Simulation summary

According to rigid-ion Morse (force field), Ge₃O₇Zn (space group C2) (remark: without LO-TO splitting) has a top zone-centre optical mode of 962 1/cm. At the PET-MAD-S 1.6 (machine-learned potential) level, the gallium aluminum bromide GaAl₂Br₉ (space group P3̄m1) (remark: without LO-TO splitting) shows a top zone-centre optical mode of 297 1/cm. At the PET-OMAD-S (machine-learned potential) level, ordered In₀.₅Ga₀.₅Se (space group P4/mmm) (+1.5% biaxial strain in the (001) plane) (remark: without LO-TO splitting) shows a top zone-centre optical mode of 166 1/cm. At the DFT (PBE) level, cinnabar mercuric telluride (remark: without LO-TO splitting) shows a top zone-centre optical mode of 169 1/cm. Experiment gives HgTe (zinc blende, F-43m) a highest zone-centre phonon of 116 cm⁻¹ (film, 1.5 K, resonant Raman scattering). At the rVV10 level, the chromium niobium sulfide CrNbS₄ (space group P6̄m2) (remark: doubtful; without LO-TO splitting) shows a top zone-centre optical mode of 438 1/cm. At the PET-OMat-S (machine-learned potential) level, CuAu-I Ga₀.₅Al₀.₅As (+2% uniaxial strain along [001], other dimensions held) (remark: without LO-TO splitting) shows a top zone-centre optical mode of 352 1/cm. At the rev-vdW-DF2 level, ordered W₀.₅Mo₀.₅Se₂ (space group P6̄m2) (remark: without LO-TO splitting) shows a top zone-centre optical mode of 343 1/cm. At the SevenNet-l3i5 (machine-learned potential) level, ordered CuIn₀.₅Ga₀.₅O₂ (space group P3̄m1) (+1.12% shear strain between [1-100] and [0001]) (remark: without LO-TO splitting) shows a top zone-centre optical mode of 692 1/cm. At the Stillinger-Weber (force field) level, ordered ZnS₀.₅Se₀.₂₅Te₀.₂₅ (space group R3m) (remark: without LO-TO splitting) shows a top zone-centre optical mode of 446 1/cm. At the vdW-DF-cx level, the calcium gold arsenide CaAuAs (space group P6₃/mmc) (+1% biaxial strain in the (10-10) plane) (remark: without LO-TO splitting) shows a top zone-centre optical mode of 221 1/cm. According to DFT (PBEsol), 4H-CdTe (space group P63mc) (remark: without LO-TO splitting) has a top zone-centre optical mode of 158 1/cm. As measured, CdTe (F-43m) has a highest zone-centre phonon of 141 cm⁻¹ (Raman scattering). At the PBE+D3(BJ) level, Se (space group P3121) (remark: without LO-TO splitting) shows a top zone-centre optical mode of 203 1/cm. In the lab, it shows a highest zone-centre phonon of 237 cm⁻¹ (trigonal, A1 Raman). At the DFT (PBE) level, Bi₃La₄Sb (space group Pm3̄m) (remark: without LO-TO splitting) shows a top zone-centre optical mode of 117 1/cm. At the PET-MAD-S 1.6 (machine-learned potential) level, ordered VSe₀.₅S₀.₅ (space group C2/m) (remark: without LO-TO splitting) shows a top zone-centre optical mode of 407 1/cm. At the DFT-LDA level, CsCl-type CaTl (space group Pm-3m) (+3.38% shear strain between [001] and [110]) (remark: without LO-TO splitting) shows a top zone-centre optical mode of 151 1/cm. According to DFT-LDA, CdCl2-type nickel dichloride (remark: without LO-TO splitting) has a top zone-centre optical mode of 281 1/cm. According to SevenNet-0 (machine-learned potential), ordered Hg₀.₅Zn₀.₅S (space group P3m1) (remark: without LO-TO splitting) has a top zone-centre optical mode of 290 1/cm. According to RPBE, ScCu2 (space group I4/mmm) (at 10 GPa) (remark: without LO-TO splitting) has a top zone-centre optical mode of 278 1/cm. According to SevenNet-0+D3(BJ) (machine-learned potential), the sodium beryllium antimonide NaBeSb (space group P6₃/mmc) (remark: without LO-TO splitting) has a top zone-centre optical mode of 396 1/cm. At the DFT (PBEsol) level, IMgScSe₂ (space group I4̄m2) (at 4.5 GPa) (remark: without LO-TO splitting) shows a top zone-centre optical mode of 333 1/cm. At the DFT-LDA level, ordered Sc₀.₅Ga₀.₅N (space group P3m1) (remark: without LO-TO splitting) shows a top zone-centre optical mode of 632 1/cm. At the PET-OMAD-S (machine-learned potential) level, Ni3Au2Cd3 (space group Pmmm) (remark: without LO-TO splitting) shows a top zone-centre optical mode of 206 1/cm. According to rVV10, tungsten disulphide (space group P6₃/mmc) (on the lattice of WSe2) (remark: without LO-TO splitting) has a top zone-centre optical mode of 390 1/cm. Experimentally, WS2 (P63/mmc) has a highest zone-centre phonon of 438 cm⁻¹ (at 300 K, by infrared reflectance, on a pressed pellet). At the DFT (PBE) level, RuAl2 (space group I4/mmm) (remark: without LO-TO splitting) shows a top zone-centre optical mode of 440 1/cm. At the DFT (PBE) level, titanium orthosilicate (space group F4̄3m) (remark: without LO-TO splitting) shows a top zone-centre optical mode of 1055 1/cm. At the DFT (PBE) level, the lanthanum aluminum germanide LaAl₂Ge₂ (space group P3̄m1) (+0.75% biaxial strain in the (0001) plane) (remark: without LO-TO splitting) shows a top zone-centre optical mode of 270 1/cm. According to PET-MAD-S 1.6 (machine-learned potential), hexagonal tungsten disilicide (-2% biaxial strain in the (11-20) plane) (remark: without LO-TO splitting) has a top zone-centre optical mode of 467 1/cm. Experiment gives WSi2 (I4/mmm) a highest zone-centre phonon of 450 cm⁻¹ (film, Raman scattering). At the MACE-MPA-0 (machine-learned potential) level, the strontium hafnium ruthenium silicide SrHfRu₂Si₂ (space group P4mm) (remark: without LO-TO splitting) shows a top zone-centre optical mode of 322 1/cm. According to PET-OMat-S (machine-learned potential), zinc aluminum selenide (space group I4̄) (-3% uniaxial strain along [001], other dimensions held) (remark: without LO-TO splitting) has a top zone-centre optical mode of 365 1/cm. At the DFT (PBE) level, In₂NP (space group P3m1) (remark: without LO-TO splitting) shows a top zone-centre optical mode of 467 1/cm. At the r2SCAN meta-GGA level, Al₂NP (space group P3m1) (-2% biaxial strain in the (0001) plane) (remark: without LO-TO splitting) shows a top zone-centre optical mode of 666 1/cm. According to PET-OMat-S (machine-learned potential), ordered Hg₀.₅Zn₀.₅S₀.₈₇₅Se₀.₁₂₅ (space group P3m1) (remark: without LO-TO splitting) has a top zone-centre optical mode of 314 1/cm.